DFT results

Formula & Symmetry & System & Method & Remark & Result & experiment \\
\hline
InSiPS2 & P2, #3 & - & r2SCAN+rVV10 & - & V/N 22.9 Å³ per atom & - \\
Hf2TiNbAl2 & P-4m2, #115 & - & r2SCAN meta-GGA & the magnetic order is undecided & total magnetic moment per atom 0.00 μB per atom & - \\
Co3Ni4Cu & R-3m, #166 & - & r2SCAN meta-GGA & the magnetic order is undecided & total magnetic moment per atom 1.02 μB per atom & - \\
BaZrSe2S & Pnma, #62 & - & r2SCAN+rVV10 & - & calculated energy band gap 0.89 eV & - \\
Fe4Rh3Ir9(100) surface & Pm-3n, #223 & - & r2SCAN meta-GGA & - & E_surf 2.84 J/m² & - \\
niobium dioxide (NbO2) & P2_1/c, #14 & treated as non-magnetic & r2SCAN meta-GGA & - & cohesive energy of the solid 6.79 eV/atom; DOS at EF 0.119 per eV per atom & NbO2 (tetragonal, I41/a): cohesive energy 6.9272 eV per atom (0 K) \\
Sr2SnC3 & C2/m, #12 & - & r2SCAN+rVV10 & - & ΔHf -0.40 eV/atom & - \\
Ir3Te & P4/nmm, #129 & - & r2SCAN meta-GGA & - & ΔHf 0.00 eV/atom & - \\
Ba3B2Se6 & R-3c & - & diffusion Monte Carlo on cohesion (with LDA's fixed nodes, against r2SCAN) & - & diffusion Monte Carlo correction to the cohesive energy -0.03 eV/atom & - \\
TiTa3C & P2_1/m, #11 & - & r2SCAN meta-GGA & - & D_calc 12.99 g/cm^3; signed distance to the hull of all other phases (positive above) 71 meV/atom; cohesive energy of the solid 7.61 eV/atom; DOS at EF 0.80 per eV per atom & - \\
FeIr2Be & Fm-3m, #225 & - & r2SCAN meta-GGA & - & ΔHf -0.37 eV/atom & - \\
aluminum oxyhydroxide (AlO(OH)) & Pca2_1, #29 & - & r2SCAN meta-GGA & - & V/N 7.0 Å³ per atom & AlO(OH) (Pnma): volume 7.38 Å³/atom (diffraction) \\
Co8Ni3 & C2/m & - & PBEsol+DMFT at 600 K with a fixed double counting & - & DMFT magnetic-ion character of the band-edge states (lesser of the two edge values, 0 if there is no gap or a broad band defines it) 0.00 %; average long-lived magnetic moment of the Co atoms from DMFT 0.87 μB & - \\
Zr2FeN & P2_1/m, #11 & - & r2SCAN meta-GGA & - & bulk modulus 143 GPa & - \\
barium cuprate (BaCuO2) & Cmcm, #63 & - & r2SCAN+U & - & D_calc 5.37 g/cm^3; signed distance to the hull of all other phases (positive above) 33 meV/atom & - \\
BaCrHfO6 & P21/m & - & r2SCAN meta-GGA & - & ΔHf -2.79 eV/atom & - \\
TaMoC & P4/nmm, #129 & treated as non-magnetic & r2SCAN meta-GGA & - & D_calc 12.44 g/cm^3; cohesive energy of the solid 7.53 eV/atom; DOS at EF 0.558 per eV per atom & - \\
chromium(III) fluoride (CrF3) & R-3c, #167 & - & PBE0 & - & highest magnetic moment on any atom 2.42 μB; magnetic polarization J 0.00 T; energy advantage of parallel spin alignment over the best alternative arrangement -21 meV per magnetic atom & ordered moment 3 μB (rhombohedral VF3 type, for Cr, neutron diffraction) \\
ZnCr4N3 & Cmcm & - & r2SCAN meta-GGA & - & D_calc 6.32 g/cm^3; cohesive energy of the solid 4.34 eV/atom; DOS at EF 0.255 per eV per atom & - \\
Nb4Cr3Cu3 & P-3m1, #164 & - & r2SCAN meta-GGA & - & V/N 14.8 Å³ per atom & - \\
SrLa3SbSe4 & Cmc21 & - & r2SCAN meta-GGA & - & V/N 32.7 Å³ per atom & - \\
α-magnesium pyrophosphate & P2_1/c, #14 & - & r2SCAN meta-GGA & - & V/N 10.9 Å³ per atom & volume 10.84 Å³/atom (diffraction) \\
In4WO5 & I-4 & - & r2SCAN meta-GGA & - & D_calc 6.09 g/cm^3; signed distance to the hull of all other phases (positive above) 132 meV/atom; cohesive energy of the solid 4.61 eV/atom & - \\
TiCr2Al & Fm-3m, #225 & double counting: fixed, bands: r2scan, kelvin: 600 & r2SCAN+DMFT at 600 K with a fixed double counting, paramagnetic & - & DMFT spectral gap in the paramagnetic state 0.0 eV; largest equal-time local moment along one axis in DMFT 2.87 μB & - \\
WFeSi2 & P4/nmm, #129 & - & r2SCAN meta-GGA & - & highest magnetic moment on any atom 2.67 μB; magnetic polarization J 0.54 T; unsigned degree of spin polarisation at EF 21 %; energy advantage of parallel spin alignment over the best alternative arrangement 32 meV per magnetic atom & - \\
Y4B3 & P-3m1, #164 & - & r2SCAN meta-GGA & - & D_calc 4.79 g/cm^3; signed distance to the hull of all other phases (positive above) 64 meV/atom; cohesive energy of the solid 5.35 eV/atom & - \\
B3 beryllium selenide & - & - & r2SCAN meta-GGA & - & ΔHf -0.94 eV/atom & - \\
Li2Ru2Si2B & I4/mmm, #139 & - & r2SCAN meta-GGA & - & ΔHf -0.25 eV/atom & - \\
BaW2O7 & I4/mmm & - & r2SCAN meta-GGA & - & V/N 13.1 Å³ per atom & - \\
NaSrNbVO6 & I4_122, #98 & double counting: following, bands: pbesol, kelvin: 600 & PBEsol+DMFT at 600 K, paramagnetic & - & DMFT spectral gap in the paramagnetic state 0.0 eV; m*/m_band (DMFT) 1.84; DMFT Sommerfeld coefficient per mole of formula units 11.5 mJ/(mol K²); largest dynamically screened local magnetic moment along a single axis in the paramagnetic phase (DMFT) 0.58 μB; largest equal-time local moment along one axis in DMFT 1.57 μB & - \\
BaCuTeF & P4/nmm, #129 & - & HSE06 hybrid DFT & - & calculated minimum vertical gap between the valence and conduction bands 1.94 eV; calculated energy gap including spin-orbit interaction 1.72 eV & band gap 2.3 eV (P4/nmm, 298 K, bulk), band gap 2.3 eV (298 K, bulk sample) \\
Ti3Mn3Ge2Si & P-62m, #189 & - & r2SCAN meta-GGA & - & ΔHf -0.63 eV/atom & - \\